hexagonal CaH2, initial space group P63/mmc / r2SCAN+D3(BJ) / atomic volume: 10.9 Å3/atom [experiment: CaH2 (Pnma): volume 12.25 Å³/atom (150 K, diffraction)]
KAgGaBO4 in I-4 / DFT (PBEsol) / atomic volume: 11.9 Å3/atom
Al5P2Bi3 in Imm2 / MACE-MPA-0 (machine-learned potential) / atomic volume: 27.2 Å3/atom
TeSe in P1, +1% uniaxial strain along [100] / r2SCAN+D3(BJ) / atomic volume: 30.3 Å3/atom